Calculated properties

HSE06@PBE gives the (0001) surface of beta-Ge3N4 (P63/m) (6.2 Å film) a computed smallest direct gap of 2.395 eV. HSE06@PBE gives a (010) slab of CSi2N4 (P2_1/m) (film thickness 4.1 Å) a computed smallest direct gap of 2.179 eV. HSE06@PBE gives a (010) slab of Zn3STe2 (Cm) (film thickness 12.6 Å) a computed smallest direct gap of 2.213 eV. PBE predicts that the (100) surface of Li3AgCl3Br (I4mm) (12.9 Å film) has a computed smallest direct gap of 3.308 eV. r2SCAN+rVV10 gives a (001) film of AgCl (about 11 Å thick, with Li for the outermost Ag) a computed smallest direct gap of 3.886 eV. revPBE gives the (110) surface of zinc-blende CdTe (F-43m) (9.3 Å film) a computed smallest direct gap of 1.566 eV. Measurements on bulk CdTe (cubic, F-43m) find a band gap of 1.44 eV (direct). HSE06@PBE predicts that beta-Ga2O3 has a computed smallest direct gap of 3.660 eV. In experiments on Ga2O3 (C2/m), the smallest direct gap is 4.9 eV (β, ARPES). PBE0 gives a 2D form of ordered InSe0.5S0.5 (P-3m1) (layer count 2) a computed smallest direct gap of 2.683 eV. PBE0@PBE gives a (11-20) slab of NaSnP (P6_3mc) (film thickness 7.9 Å) a computed smallest direct gap of 2.209 eV. HSE06 predicts that a (11-20) slab of Pb2SnSe3 (P-3m1) (film thickness 4.3 Å) has a computed smallest direct gap of 1.952 eV. Measurements on Pb2SnSe3 (alloy, Fm-3m) find a band gap of 0.1 eV (film, doped, 2 K, infrared Landau-level magneto-spectroscopy). HSE06@PBE predicts that a sheet of β-GaS (P63/mmc) (2 layers) has a computed smallest direct gap of 3.103 eV. In the lab, bulk GaS (P63/mmc) shows a smallest direct gap of 2.92 eV (modulated reflectance at room temperature). HSE06 predicts that wurtzite BP has a computed smallest direct gap of 3.655 eV. Experiment gives BP (F-43m) a smallest direct gap of 4.25 eV (film, photo- and electroreflectance). HSE06@PBE gives a 2D form of ordered GaTe0.5Se0.5 (R3m) (layer count 2) a computed smallest direct gap of 1.579 eV. Experimentally, GaTe0.5Se0.5 (alloy, monoclinic, C2/m) has a band gap of 1.8 eV (nanostructure, photoluminescence). r2SCAN+D3(BJ) predicts that a (010) slab of Ga3NPAs (Cm) (film thickness 7.3 Å) has a computed smallest direct gap of 1.944 eV. LDA gives the (110) surface of LaOF (F-43m) (10.2 Å film) a computed smallest direct gap of 4.036 eV. HSE06 predicts that a sheet of CdCl2 (R-3m) (1 layer) has a computed smallest direct gap of 5.436 eV. In the lab, bulk CdCl2 (R-3m) shows a band gap of 6.4 eV (single crystal, near-normal-incidence reflectance).